Computed values

Calculations on NiPd4Ti3Si8 [Pm, no. 6] (uniaxial strain ε = -1.5% along [100]) with RPBE yield a DOS within ~0.4 eV of EF of 0.434 states/eV per atom. With optB88-vdW, we obtain for AlPt3 [Pm-3m] a lowest zone-centre optic mode frequency (negative when imaginary) of 89.49 cm-1. With DFT (PBEsol), we obtain for AlGaIn2N4 [P3m1, no. 156] a length of lattice vector a of 3.332 angstrom, a c lattice constant of 21.89 angstrom, a density of 6.034 g/cc and a mean nearest-neighbour distance of 1.990 angstrom. In the lab, unstrained TiSrO3 (Pm-3m) shows a volume of 11.91 Å³/atom (diffraction). Calculations on cubic TiSrO3 [Pm-3m, no. 221] (+1% (001) biaxial strain) with rigid-ion Morse (force field) yield an average volume per atom of 12.2 Å³ per atom. With DFT (PBEsol), we obtain for Cd2SSe [P3m1, no. 156] (under an applied pressure of 1.5 GPa) a lowest zone-centre optic mode frequency (negative when imaginary) of 35.66 cm-1. Calculations on a sheet of NbWS2Te2 (+0.5% biaxial strain in its plane) with MS2 yield a DOS within ~0.2 eV of EF of 0.616 states/eV per atom. With DFT (PBEsol), we obtain for Al3Cu2Ag [P4/mmm, no. 123] (fixed CoCu2Al3 cell) a calculated band gap Eg of 0.00 eV. With WC, we obtain for Al4P3As [Amm2, no. 38] (+2% (001) biaxial strain) a directionally averaged hole effective mass (harmonic mean) of 0.290 m_0. With WC, we obtain for Ga4AlBN6 [Cm] (remark: doubtful: it includes the strain energy of another functional's geometry) a formation enthalpy of -0.62 eV atom⁻¹. Calculations on Ta2LiKO6 [R3, no. 146] with DFT (PBE) yield a formation enthalpy of -2.65 eV atom⁻¹. With MACE-MPA-0+D3(BJ) (machine-learned potential), we obtain for AlGaO3 [R3m, no. 160] an average volume per atom of 10.5 Å³ per atom. With DFT (PBE), we obtain for BiTaSb2O10 [Pm, no. 6] an average nearest-neighbor distance at the 2-coordinate Sb site of 1.948 angstrom. Calculations on MgCd2Se3 [P3m1] with HSE06@PBE yield a calculated minimum vertical band gap of 1.732 eV. As measured, YTaO4 (M' monoclinic, P2/c) has a formation enthalpy of -2067 kJ/mol (powder, 298 K, oxide melt solution calorimetry with literature oxide enthalpies). Calculations on YTaO4 [C2/m] with MACE-MPA-0 (machine-learned potential) yield a formation enthalpy of -3.37 eV atom⁻¹. With DFT (PBE), we obtain for Ce2ZrO6 [I4/mmm] a lowest zone-centre optic mode frequency (negative when imaginary) of 28.42 cm-1, a mean electronic dielectric constant ε∞ of 7.296 and a long-wavelength refractive index n∞ averaged over polarisation directions of 2.701. Calculations on GaAlN2 [P3m1, no. 156] (uniaxial strain ε = -1.5% along [1-100]) with TASK yield an average electron effective mass of 0.25 m_0.